Calculated properties

DFT (PBEsol) run on MgGa2SiN4 [I-42m, No. 121], P = 6 GPa (remark: without LO-TO splitting) finished: highest Γ-point phonon frequency = 822 cm⁻¹
DFT-LDA run on KBrI2 [P6_3/mmc, No. 194] finished: calculated VBM–CBM gap = 1.58 eV
DFT (PBEsol) run on Ba2Rh [P-3m1, No. 164], using the Ba2Au cell parameters finished: lowest optical-branch frequency at the BZ center (negative for an imaginary mode) = 35.88 cm⁻¹, phonon-limited basal-plane resistivity at 300 K = 46.30 μΩ cm, phonon contribution to the c-axis resistivity at 300 K = 49.29 μΩ cm, EPC constant λ = 0.306, mean free path l_e of conduction electrons at 300 K = 6.074 nm
DFT (PBEsol) run on LiPbBr3 [P2_1/m, No. 11] finished: hole conductivity effective mass (directional harmonic mean) = 2.055 mₑ, G_VRH = 4.08 GPa, isotropic Young's modulus in the Voigt–Reuss–Hill (VRH) scheme = 10.71 GPa, Γ-point frequency of the computational cell's topmost phonon branch = 338.1 cm⁻¹, Poisson's ratio (Voigt–Reuss–Hill average) = 0.313, aggregate compressional wave velocity V_P = 1.777 km s⁻¹
r2SCAN meta-GGA run on moganite (SiO2), (010) in-plane biaxial strain of +0.5% finished: cell volume per atom = 12.8 Å^3/atom [lab value: unstrained SiO2 (C2/c): volume = 12.67 Å³/atom (298 K, diffraction)]
MACE-MPA-0 (machine-learned potential) run on Mg3Zn2Se5 [I-4m2], +3% uniaxial strain along [110] finished: cell volume per atom = 25.9 Å^3/atom
r2SCAN meta-GGA run on Be3CdS2Se2 [R3m, No. 160] finished: hole conductivity effective mass (directional harmonic mean) = 0.527 mₑ
r2SCAN meta-GGA run on LaTi2SnC [P4/mmm, No. 123] finished: spin polarization around the Fermi energy = 47.23 %, largest atomic spin magnetic moment = 0.913 μ_B
PET-OMat-S (machine-learned potential) run on Mo2Co [I4/mcm, No. 140] finished: cell volume per atom = 14.0 Å^3/atom
HISS run on PbSnTe2 [R3m, No. 160] finished: calculated minimum vertical band gap = 1.468 eV
DFT (PBEsol) run on ZrNb2Mo [P4/mmm] finished: Debye temperature from elastic constants = 311.8 K
HSE06 hybrid DFT run on hcp Rh [P6_3/mmc, No. 194] finished: DOS near E_F (about ±0.2 eV) = 1.155 states/eV per atom, ⟨v_F⟩ = 6.174 10⁵ m/s
SevenNet-l3i5 (machine-learned potential) run on TiTaNb2 [Pmmm, No. 47] finished: cell volume per atom = 18.0 Å^3/atom
MACE-MPA-0 (machine-learned potential) run on Ba4Hf3ZrO12 [P4/mmm, No. 123] finished: heat of formation = -3.49 eV per atom
LDA+SOC run on HgZn3Te4 [Amm2, No. 38] finished: lowest optical-branch frequency at the BZ center (negative for an imaginary mode) = 23.41 cm⁻¹
r2SCAN meta-GGA run on MgLaLuSiO6 [R3, No. 146] finished: cell volume per atom = 10.7 Å^3/atom